Zn<sub>4</sub>NSbBr<sub>2</sub> (I-4m2) by DFT (PBEsol) → density of states within about 0.2 eV of the Fermi level 0.271 states/eV per atom
TiSi<sub>3</sub>C<sub>3</sub>Sn (P3m1) by r²SCAN+rVV10 → density of states within about 0.2 eV of the Fermi level 0.209 states/eV per atom, spin polarisation near the Fermi level 15.75 %, largest spin moment on one atom 0.085 μB
Sn<sub>2</sub>Zr<sub>2</sub>CGe<sub>3</sub> (R3m) by DFT (LDA) → density of states within about 0.2 eV of the Fermi level 0.387 states/eV per atom
ZrWSi<sub>2</sub> (Pmmm) by DFT (LDA) → density of states within about 0.2 eV of the Fermi level 0.548 states/eV per atom, mean Fermi velocity 5.490 10⁵ m/s
CoIrAl<sub>2</sub> (Fm-3m), constrained to the LiIrAl<sub>2</sub> lattice by PW91 → density of states within about 0.2 eV of the Fermi level 0.422 states/eV per atom, mean Fermi velocity 3.798 10⁵ m/s, spin polarisation near the Fermi level 44.08 %, largest spin moment on one atom 0.272 μB
ZrTi<sub>2</sub>N<sub>3</sub> (Immm), +1% biaxial strain parallel to (001) by DFT (LDA) → density of states within about 0.2 eV of the Fermi level 0.430 states/eV per atom
tetragonal cesium superoxide (I4/mmm), -2.4% biaxial strain parallel to (001) by DFT (PBEsol) → density of states within about 0.2 eV of the Fermi level 2.090 states/eV per atom, mean Fermi velocity 1.014 10⁵ m/s, energy relative to the unstrained cell 6.122 meV/atom, mean in-plane stress, positive in tension -1.640 GPa
Ni3CoAl6 (P3m1) by DFT (PBEsol) → density of states within about 0.2 eV of the Fermi level 0.380 states/eV per atom
MgTl<sub>2</sub>N<sub>2</sub> (R-3m) by DFT (PBEsol) (remark: doubtful) → density of states within about 0.2 eV of the Fermi level 0.033 states/eV per atom
tetragonal diiron arsenide (P4/nmm), +1.5% biaxial strain parallel to (001) by DFT (PBE) → density of states within about 0.2 eV of the Fermi level 0.877 states/eV per atom, spin polarisation near the Fermi level -68.44 %, largest spin moment on one atom 2.588 μB, energy relative to the unstrained cell 2.471 meV/atom, mean in-plane stress, positive in tension 2.424 GPa [experiment: unstrained Fe2As (P4/nmm): ordered moment = 1.28 μB (for Fe, neutron diffraction)]
HfTaSe4, sheet, -1% biaxial strain in its plane by WC → density of states within about 0.2 eV of the Fermi level 0.347 states/eV per atom
La2Au4AgSn (R-3m) by LAK → density of states within about 0.2 eV of the Fermi level 0.354 states/eV per atom